Calculated properties

With DFT-PBEsol, we obtain for Na₃HF₂ (Immm) (uniaxial strain ε = -1.6% along [001]) an E(ε) − E(0) of 0.668 meV per atom and a uniaxial normal stress (compression negative) of -1.053 GPa.
Calculations on Sr₂CN₂F₂ (P-3m1) (uniaxial strain ε = -1% along [1-100]) with HISS yield a V/N of 16.7 Å^3/atom.
Calculations on KTaO₃ (Pm-3m) ((110) biaxial strain, ε = -1.5%) with DFT-r2SCAN yield a calculated energy gap of 2.58 eV. In experiments on unstrained KTaO3 (Pm-3m), the band gap is 3.55 eV (295 K, spectroscopic ellipsometry).
With DFT-PBEsol, we obtain for L12 TiZn₃ (Pm-3m) a V/N of 14.3 Å^3/atom. Measurements on it find a volume of 15.20 Å³/atom (diffraction).
With DFT-HSE06, we obtain for Mg₂AgZn₂Hg (C2/m) (remark: doubtful: the cell and its end members may not have kept one structure) a mixing enthalpy with respect to R-3m Mg₂AgZn₃ and R-3m Mg₂AgHg₃ of -7.844 meV per atom.
With DFT-PBEsol, we obtain for YRuIrGa₂ (I-4m2) (remark: without LO-TO splitting) an ω_max(Γ) of 277 cm^-1.
With SevenNet-0 (machine-learned potential), we obtain for KS₈ (I-4m2) (remark: doubtful: it relaxed to a cell whose proportions differ from the given one's by over 8%) a wavenumber of the lowest-lying optical phonon at the Brillouin zone centre (negative if imaginary) of -28.87 cm^-1.
Calculations on SrZrPb2O7 (C2) with DFT-r2SCAN (remark: doubtful) yield an average electronic part of the relative permittivity of 5.566 and a long-wavelength index of refraction (isotropic average) of 2.359.